ordered Ba0.5Sr0.5Al2S2Se2 (#21), at 4 GPa; PBEsol+D3; average volume per atom 22.9 Å³/atom
ordered Ba0.25Sr0.75ClF (#107); DFT (r2SCAN); average volume per atom 22.8 Å³/atom
CuO (#131), -1.6% uniaxial strain along [100]; PET-MAD-S 1.6 (machine-learned potential); average volume per atom 10.6 Å³/atom; vs expt.: unstrained CuO (C2/c): volume = 10.11 Å³/atom (diffraction)
ordered Rb0.5Na0.5Mg0.25Zn0.75As (#42), at 3 GPa; DFT (PBEsol); average volume per atom 22.3 Å³/atom
ordered In0.5Ga1.5Sb (#164); hybrid DFT (HSE06); average volume per atom 23.6 Å³/atom
Zn3Al2S5Se (#146), -1% biaxial strain in the (0001) plane; DFT (r2SCAN); average volume per atom 20.9 Å³/atom
Ba3Cr2S6 (#139); hybrid DFT (HSE06); average volume per atom 25.3 Å³/atom
ordered Sr0.5Ca0.5Br (#166); DFT-LDA; average volume per atom 34.2 Å³/atom
ScCuAl2 (#12); r²SCAN+SOC; average volume per atom 16.1 Å³/atom
BeP (C2/m); PET-OMat-S+D3(BJ) (machine-learned potential); average volume per atom 14.2 Å³/atom
BaMg2CdGa (I4mm); r²SCAN+D3(BJ)-ATM; average volume per atom 27.1 Å³/atom
Fe2MnPd (#65); DFT (r2SCAN) (remark: not the ground state; doubtful); average volume per atom 13.7 Å³/atom
Y3PdAg2 (#123); r²SCAN-L; average volume per atom 23.1 Å³/atom
BaAlBSnO6 (#146); DFT (r2SCAN); average volume per atom 14.0 Å³/atom
hexagonal MoP, +0.5% biaxial strain in the (0001) plane; DFT (r2SCAN); average volume per atom 14.5 Å³/atom; vs expt.: unstrained MoP (P-6m2): volume = 14.35 Å³/atom (diffraction)
ZnPdP (#216); DFT (PBEsol); average volume per atom 15.4 Å³/atom
Cu3Au-type Pd3Sn, +0.75% biaxial strain in the (111) plane; DFT-LDA; average volume per atom 15.4 Å³/atom; vs expt.: unstrained Pd3Sn (Pm-3m): volume = 15.61 Å³/atom (diffraction)
Ti2ZrMoN4 (#187); DFT (r2SCAN); average volume per atom 10.4 Å³/atom
PbMg4SeTe4 (I4/mmm), at 6 GPa; DFT (PBEsol); average volume per atom 23.9 Å³/atom
ScInS2 (P63/mmc), -3% biaxial strain in the (0001) plane; N12; average volume per atom 20.5 Å³/atom
AlP (#136), -3% uniaxial strain along [001]; PET-OMAD-S (machine-learned potential); average volume per atom 21.2 Å³/atom
MnCo2AgN (P4/mmm); r²SCAN+rVV10; average volume per atom 11.5 Å³/atom
CaAgAs (#139); DFT (r2SCAN); average volume per atom 22.2 Å³/atom; vs expt.: CaAgAs (P-62m): volume = 21.32 Å³/atom (diffraction)
CeOHI (#166); r²SCAN+D3(BJ); average volume per atom 18.5 Å³/atom